Calculated properties

## CHf₂N₂Ti (I4/mmm, #139)
GGA-PBEsol results
electronic DOS in a window of about ±0.2 eV centered on the Fermi energy: 0.271 states/eV per atom

## NiV (P4/mmm, #123)
HSE results
softest optical mode frequency at q = 0 (negative if unstable): 198.9 1/cm

## Ta₂TiW (Fm-3m, #225)
r²SCAN results
volume per atom: 17.1 Å³/atom

## InN₆Sc₂Y₃ (Cmmm, #65)
PET-OMAD-S (machine-learned potential) results
volume per atom: 13.1 Å³/atom

## Al₂CaPt₃ (P6/mmm, #191)
PET-OMat-S (machine-learned potential) results
VRH shear modulus G: 71.80 GPa
isotropic Young's modulus in the Voigt–Reuss–Hill (VRH) scheme: 181.6 GPa
single-crystal elastic constant C11: 218.7 GPa
single-crystal elastic constant C12: 61.12 GPa
single-crystal elastic constant C13: 85.38 GPa
single-crystal elastic constant C33: 268.7 GPa

## lautite (AsCuS)
r2SCAN+D4 results
remark: doubtful: it includes the strain energy of another functional's geometry
ΔEf: -0.27 eV atom⁻¹
lab value: formation enthalpy = -64.11 kJ/mol (298 K, EMF with Cu+ solid electrolyte)

## BaZn (Pm-3m, #221)
GGA-PBEsol results
electron-phonon interaction constant lambda: 0.532
electron mean free path λ (300 K): 5.650 nm

## Sn₂SrTe₃ (P-3m1, #164)
HSE results
theoretical minimum vertical band gap: 1.056 eV
direction-averaged hole mass mh (harmonic mean): 0.188 m0
VRH shear modulus G: 25.13 GPa
isotropic Young's modulus in the Voigt–Reuss–Hill (VRH) scheme: 62.43 GPa
single-crystal elastic constant C11: 71.14 GPa
single-crystal elastic constant C12: 17.97 GPa

## Co₂Ni₈PdPt (C2/m, #12)
r²SCAN results
ΔEf: -0.01 eV atom⁻¹

## CuLu3Sb2Te2 (P-4m2)
r²SCAN results
remark: without LO-TO splitting
highest Γ-point phonon frequency: 171 1/cm

## B₂Cl₃I₃ (P-6, #174)
HSE06+D3 results
volume per atom: 39.3 Å³/atom

## MoRuTaW (P4mm, #99)
r²SCAN results
phonon-limited basal-plane resistivity at 300 K: 40.38 μΩ cm
300 K lattice-scattering resistivity along c: 54.67 μΩ cm
electron-phonon interaction constant lambda: 0.631
electron mean free path λ (300 K): 4.392 nm

## As₂BaO₈Pt (C2/m, #12)
r2SCAN+D3(BJ)-ATM results
remark: doubtful
direction-averaged hole mass mh (harmonic mean): 2.359 m0

## BaSO₄ (barium sulphate) (I4₁/amd, #141)
r²SCAN results
calculated density: 4.024 g cm⁻³
mean distance to the closest neighbouring atom: 1.684 Å
cell parameter a: 7.551 Å
unit-cell edge length c: 6.757 Å
average of the 8 shortest interatomic distances from the Ba site: 2.741 Å
lab value: BaSO4 (barite, Pnma): density = 4.45 g/cm³ (powder, natural)

## CdMg4S4Se (I-4m2), -4.5% biaxial strain in the (110) plane
r²SCAN results
elastic strain energy: 18.11 meV/atom
average in-plane stress (σxx + σyy)/2 (tensile > 0): -2.857 GPa

## In3GaPSb3 (R3m)
r2SCAN+D4 results
remark: doubtful: it includes the strain energy of another functional's geometry
ΔEf: -0.21 eV atom⁻¹